First-principles data

We ran LAK on a neutral Al vacancy (4-fold site) in monoclinic AlLuO₃ in Cm, #8 (calculated in a cell of 30 atoms) and found that its net μ_spin per cell is 3 Bohr magnetons and its largest local spin magnetic moment μ_spin is 0.635 Bohr magnetons.

We ran DFT (LDA) on rhombohedral Bi₂TeI in R-3m, #166 (at a (0001) biaxial strain of -1.6%, indices referred to the ordered structure's axes) and found that its calculated gap between the highest occupied and lowest unoccupied levels is 0.000 eV.

We ran DFT (LDA) on Cd2TiSnO6 in R3 and found that its average electron effective mass is 0.35 m_e.

We ran DFT (LDA) on the orthorhombic PtGe₂(010) surface in Pnnm, #58 (film thickness 15.5 Å) and found that its E_vac − E_F is 4.82 eV.

We ran MACE-MPA-0 (machine-learned potential) on Pt4GeSi3 in Pm and found that its Hill shear modulus is 60.96 GPa and its Young's modulus E in the Hill approximation is 164.6 GPa.

When monoclinic Bi₂Sb₂SeTe₅ in Pm, #6 is calculated with DFT (LDA), the Hill shear modulus is 24.54 GPa, the Young's modulus E in the Hill approximation is 60.97 GPa and the isotropic Poisson ratio (VRH) is 0.242.

We ran DFT-PBE on Bi replacing Sn (next to 4 Ge) in trigonal ordered Sn₀.₂₅Si₀.₂₅Ge₀.₅ in P3m1, #156 (substitution level 1/8) and found that its energy of substitution is 0.68 eV.

When In2Al2As2PSb in Amm2 is calculated with DFT-PBEsol, the bulk modulus K is 61 GPa.

We ran DFT-PBE on Mn replacing Ni in fluorite-type NiSi₂ (substitution level 1/8) and found that its D(E) averaged from about 0.4 eV below to about 0.4 eV above E_F is 0.259 states/eV per atom.

When TiAl in C2/m is calculated with DFT-PBEsol, the shortest interatomic contact is 2.733 Å.

When the cubic Tl₃Gd(111) surface in Pm-3m, #221 (film thickness 5.5 Å) is calculated with DFT-PBE, the mean nearest-neighbor separation is 3.181 Å, the z_max − z_min of the slab's atomic positions is 3.040 Å and the shortest interatomic contact is 3.172 Å.

We ran DFT (LDA) on the rhombohedral NbBiLi₂O₆(11-20) surface in R-3, #148 (film thickness 10.3 Å) and found that its calculated smallest valence-to-conduction band gap at the same k-point is 1.077 eV.

We ran optB88-vdW on the tetragonal Ti₂CN(110) surface in P4/mmm, #123 (film thickness 12.9 Å) and found that its E_vac − E_F is 3.89 eV.

We ran PBE+D3(BJ) on a two-dimensional (2D) nanosheet of monoclinic ordered In₀.₅Ga₀.₅Se in Cm, #8 (1-layer slab) and found that its mean nearest-neighbor separation is 2.535 Å, its vertical distance between the top and bottom atoms is 5.332 Å, its cell length a is 3.895 Å and its unit-cell edge length b is 6.775 Å.

In experiments on C (Fd-3m), the smallest direct gap is 7.06 eV (extrapolated to 0 K, by spectroscopic ellipsometry, on type IIa diamond, or 7.14 eV by another analysis of the spectra). When the (10-11) surface of lonsdaleite (C) in P63/mmc (8.7 Å film, hydrogen-capped) is calculated with HSE06@PBE, the calculated smallest valence-to-conduction band gap at the same k-point is 3.152 eV.

When zinc-blende AlP is calculated with PBE+D3(BJ), the direction-averaged hole mass m_h (harmonic mean) is 0.350 m_e and the highest phonon frequency at q = 0 for the cell used in the calculation is 445.5 1/cm.

We ran PBEsol+D3 on a two-dimensional (2D) nanosheet of α-MgCl₂ in R-3m, #166 (2L) and found that its E_vac − E_VBM is 8.48 eV.

We ran PET-OMat-S (machine-learned potential) on the hexagonal MoZrN₂(11-20) surface in P-6m2, #187 (film thickness 7.5 Å) and found that its surface energy per unit area is 1.15 J/m².

When K substituting for Ba in BaSr in Pm-3m (1 in 16) is calculated with DFT-PBE, the energy of substitution is 0.38 eV.

We ran DFT-PBE on the monoclinic B₂NAs(010) surface in C2/m, #12 (film thickness 3.9 Å) and found that its mean nearest-neighbor separation is 1.548 Å, its z_max − z_min of the slab's atomic positions is 2.765 Å and its shortest interatomic contact is 1.337 Å.

We ran SevenNet-l3i5 (machine-learned potential) on orthorhombic Sn₄Sr₃BaO₁₂ in Pmm2, #25 and found that its highest phonon frequency at q = 0 for the cell used in the calculation is 691.2 1/cm and its excess enthalpy over a mechanical mixture of Imma SrSnO₃ and Imma BaSnO₃ is 8.118 meV atom⁻¹.

When Si replacing Al (site 1 of 3) in rhombohedral Al₅Ti₂ in R-3m, #166 (20% Si-doped) is calculated with DFT-PBEsol, the D(E) averaged from about 0.4 eV below to about 0.4 eV above E_F is 0.675 states/eV per atom.

Experimentally, NiO (R-3m) has an ordered moment of 2 μB (rhombohedral, for Ni, neutron diffraction). We ran DFT-r2SCAN on rhombohedral NiO in R-3m, #166 and found that its largest local spin magnetic moment μ_spin is 1.572 Bohr magnetons.

When a sheet of BiP2V3C6 is calculated with DFT (LDA) (remark: doubtful: the cell and its end members may not have kept one structure), the alloy formation energy referenced to the corresponding BiVC₂ and PVC₂ sheets is -85.50 meV atom⁻¹.

When monoclinic Au₃AgAs₄O₁₂ in C2, #5 is calculated with DFT-PBE, the highest phonon frequency at q = 0 for the cell used in the calculation is 899.0 1/cm.

When a two-dimensional (2D) nanosheet of rhombohedral BiAsSe₂Te in R3m, #160 (2L) is calculated with HSE06@PBE (remark: doubtful), the E_vac − E_VBM is 5.60 eV.

We ran DFT-PBE on the tetragonal Al₂NiCo(100) surface in I4/mmm, #139 (film thickness 8.1 Å) and found that its E_vac − E_F is 4.82 eV.

When NiWO4 (P2/c) is measured, the volume is 10.65 Å³/atom (diffraction). When NiWO4 in P2/c is calculated with DFT-PBE, the volume per atom is 10.9 Å³/atom.

When monoclinic Ta₃Hf₃BC₅ in Cm, #8 is calculated with PET-OMAD-S (machine-learned potential), the Hill shear modulus is 167.8 GPa and the Young's modulus E in the Hill approximation is 413.5 GPa.

We ran DFT-PBEsol on the tetragonal Si₅C(100) surface in I-4m2, #119 (film thickness: 5.4 Å, termination: H) and found that its E_vac − E_VBM is 4.09 eV.

As measured, SnNi2Mn (Fm-3m) has a volume of 13.91 Å³/atom (diffraction). We ran PET-OMat-S (machine-learned potential) on L21 SnNi₂Mn and found that its volume per atom is 13.8 Å³/atom.

When a neutral O vacancy (site 2 of 2) in orthorhombic SnNiO₂Cl₂ in Pmm2, #25 (calculated in a cell of 24 atoms) is calculated with rev-vdW-DF2, the net μ_spin per cell is 8 Bohr magnetons and the largest local spin magnetic moment μ_spin is 1.502 Bohr magnetons.